Computed values

AuAg (P-6m2, hexagonal) | r2SCAN | average volume per atom 17.5 Å3/atom
Cu6SeS5 (Cm, monoclinic), (010)-plane biaxial strain: -2.4% | PBEsol | average volume per atom 16.2 Å3/atom
TaNbO5 (P1, triclinic) | PBE | mh* (harmonic average over directions) 1.993 mₑ
silica (SiO2) (I41/amd, tetragonal) | PBE | ΔE relative to C2 208.2 meV per atom
BN (Fmm2) | GLLB-SC | calculated minimum direct energy gap 7.234 eV; vs lab value: BN (hexagonal (layered), P63/mmc): smallest direct gap 6.42 eV (film, 300 K, photocurrent excitation spectroscopy)
SrPbPBr, 2D sheet | PBEsol+D3 (remark: doubtful) | ionization potential 6.09 eV
HfWO5 (Pm, monoclinic), (010)-plane biaxial strain: -2% | PBEsol | lattice parameter along the a axis 3.802 Å | lattice parameter b 3.802 Å | c-axis length 6.414 Å | density 8.015 g cm⁻³ | average nearest-neighbour interatomic distance 1.889 Å | shortest W–neighbor distance in the first coordination shell 1.778 Å
Sn3S2Se (Immm), -3% biaxial strain in the (100) plane | PET-OMAD-S (machine-learned potential) | average volume per atom 23.7 Å3/atom
In3GaP4 (Cm), +1% uniaxial strain along [001] | vdW-DF | calculated minimum direct energy gap 0.673 eV; vs lab value: In0.75Ga0.25P (P63mc): band gap 1.6 eV (nanostructure, 10 K, photoluminescence assigned to band-to-band emission)
BiSbTe3, 2D sheet, biaxial strain ε∥ = +1.5% | HSE06@PBE | ionization potential 5.40 eV
rhombohedral bismuth ferrite, under 3 GPa pressure | HSE06 | calculated minimum direct energy gap 3.286 eV | largest on-site spin moment 4.123 μ_B; vs lab value: BiFeO3 (R3c) at ambient pressure: ordered moment 3.75 μB (for Fe)
Mn2Fe2PtNi5 (P4mm, tetragonal) | PBE | density of electronic states g(E) within roughly 0.2 eV on either side of the Fermi level 1.015 states/eV per atom | near-EF spin polarization -41.86 % | largest on-site spin moment 3.344 μ_B